Calculated properties

| formula | symmetry | system | method | remark | result | measured |
|---|---|---|---|---|---|---|
| LaZr₂Mo₆ | P3̄m1 | - | DFT (PBE) | - | atomic volume 19.2 Å^3/atom | - |
| ScAlN₂ | P6₃mc | - | HSE06 hybrid DFT | - | computed VBM–CBM gap 4.15 eV | - |
| LaNiGa₂ | Cmcm | - | r2SCAN meta-GGA | - | net magnetic moment μ 0.00 Bohr magnetons per atom | - |
| rock-salt MnO | - | V_O⁰ center, oxygen-rich environment | r2SCAN+U | - | formation energy 5.29 eV | - |
| cubic perovskite SrTaO3 | Pm-3m | (100) surface | r2SCAN meta-GGA | - | E_surf 1.21 J/m2 | - |
| ZrPt5P | P4/mmm | - | r2SCAN meta-GGA | - | heat of formation -0.85 eV atom⁻¹ | - |
| rammelsbergite (NiAs2) | Pnnm | - | DFT (PBE) | - | computed VBM–CBM gap 0.00 eV | band gap = 0.05 eV (β, rammelsbergite, marcasite type, ceramic, thermal gap, approximate, from data at 400-500 K, resistivity vs temperature) |
| ThCoSi₃ | I4mm | - | r2SCAN+rVV10 | - | net magnetic moment μ 0.00 Bohr magnetons per atom | - |
| silicon containing 10^20.31 boron atoms per cm³, grown in a 10^0 bar hydrogen atmosphere at 500 °C and then heat-treated at 500 °C | - | - | Our DFT code (r2SCAN) | an upper limit | log10 of the compensating charge density in cm⁻³ 12 | - |
| LaYAl₂O₆ | R32 | - | r2SCAN meta-GGA | - | net magnetic moment μ 0.00 Bohr magnetons per atom | - |
| Be₃Ga₇AlI₁₆ | P1 | - | r2SCAN+rVV10, averaged at 300 K | - | average effective mass of holes 1.60 mₑ | - |
| Cu₂O co-doped with 10^18.5 cm⁻³ Na and 10^20 cm⁻³ S and grown at 900 °C with an anion share of 1 | - | - | VASP (PBEsol with hybrid band edges) | - | acceptor ionization energy 0.145 eV | - |
| SmVB₄ | Pbam | (010) surface | r2SCAN meta-GGA | - | E_surf 2.52 J/m2 | - |
| La₃SbAs₂ | P3̄m1 | - | r2SCAN+rVV10 | - | atomic volume 31.1 Å^3/atom | - |
| alpha-MgCl₂ | R3̄m | - | r2SCAN+rVV10 | - | atomic volume 22.1 Å^3/atom | volume = 21.88 Å³/atom (diffraction) |
| Y₂RuPd | Fm3̄m | - | DFT (PBE) | - | atomic volume 20.7 Å^3/atom | - |
| BaSi2O5 | Pmn21 | - | r2SCAN+rVV10 | - | density 3.81 g/cm^3; energy relative to competing phases -2 meV atom⁻¹; E_coh per atom 6.48 eV atom⁻¹ | BaSi2O5 (phase not stated): density = 3.7 g/cm³ (orthorhombic) |
| V10Au2Al6C5 | R-3m | (0001) surface | r2SCAN meta-GGA | - | E_surf 0.76 J/m2 | - |
| BaAlSiH | P3m1 | (11-20) surface | r2SCAN+rVV10 | - | E_surf 1.01 J/m2 | - |
| MgPtBi | F4̄3m | (111) surface | the study of adsorption in BEEF-vdW (on RPBE's structures) | - | Bayesian error estimate σ for the adsorption energy of hydrogen (BEEF-vdW) 0.09 eV; BEEF-vdW ensemble spread in ΔE_ads(CH₃) 0.13 eV; BEEF-vdW error estimate for the adsorption energy of H relative to that of CH₃ 0.07 eV | - |
| CaThSc2Si2 | P4/nmm | - | r2SCAN meta-GGA | - | energy relative to competing phases 43 meV atom⁻¹; density of states at the Fermi energy 0.53 per eV per atom | - |
| AgGaSnS₄ | I4̄ | - | HSE06 hybrid DFT | - | computed VBM–CBM gap 2.51 eV | - |
| Na₉Li₁₉Si₇O₂₈ | P1 | - | r2SCAN meta-GGA | - | net magnetic moment μ 0.00 Bohr magnetons per atom | - |
| Gd₂Be₂O₅ | C2/c | Hᵢ center | r2SCAN meta-GGA | - | H-induced change in net cell magnetic moment (one atom added) 1 μ_B | - |
| Sc₂Pt₂In | P4/mbm | - | r2SCAN meta-GGA | - | heat of formation -1.14 eV atom⁻¹ | - |
| CsPd3Pb5 | P6/mmm | no spin | r2SCAN+rVV10 | - | atomic volume 28.0 Å^3/atom | - |
| TbNi₂P₂ | I4/mmm | (103) surface | RPBE | - | RPBE adsorption energy of N -0.10 eV; RPBE adsorption energy of O -0.73 eV; nitrogen adsorption energy minus oxygen adsorption energy calculated with the RPBE functional 0.63 eV | - |
| indium ejected from its lattice site in InAs under an applied strain of −2.3% | - | - | PBEsol Born-Oppenheimer dynamics | - | displacement threshold energy 8.18 eV | - |
| Ga-doped Ge (10^20.44 cm⁻³) grown at 800 °C | - | - | VASP (PBEsol) | in holes, at the solubility limit | log10 of the doping limit in cm⁻³ 20.90 | - |
| Ba(OH)₂ | Pnma | (100) surface | r2SCAN+rVV10 | - | E_surf 0.36 J/m2 | - |
| RaNiSi | Cmce | - | r2SCAN meta-GGA | - | net magnetic moment μ 0.00 Bohr magnetons per atom | - |
| Σ5(310) symmetric tilt grain boundary of Cu with segregated O and Y | - | - | VASP (PBEsol) | - | interfacial separation energy 1.50 J/m2; energy change on solute segregation -2.52 eV per solute; embrittlement potency 0.870 eV per solute | - |